Simulation summary

rVV10 predicts that 1T-SiTe2 (P-3m1) (+2.4% biaxial strain in the (0001) plane, other dimensions held) has a lowest zone-centre optic mode frequency (negative when imaginary) of 72.30 cm^-1.
PBEsol+DMFT predicts that TiTlAu3S4 (P-43m, no. 215) has a highest long-lived on-site d-electron moment in the paramagnetic (PM) phase of 0.047 μ_B and a maximum equal-time d-shell moment of 1.518 μ_B.
LDA predicts that 1T-PdSe2 (P-3m1, no. 164) (+2% uniaxial strain along [0001], other dimensions held) has a computed bandgap energy of 0.0 eV. As measured, unstrained PdSe2 (layered pentagonal, Pbca) has a band gap of 0.5 eV (optical transmission and reflection).
PET-MAD-S 1.6+D3(BJ) (machine-learned potential) gives GaIn3Te2Se2 (R3m, no. 160) a second-order elastic constant C44 of 10.45 GPa and a Poisson's ratio (Voigt–Reuss–Hill average) of 0.265.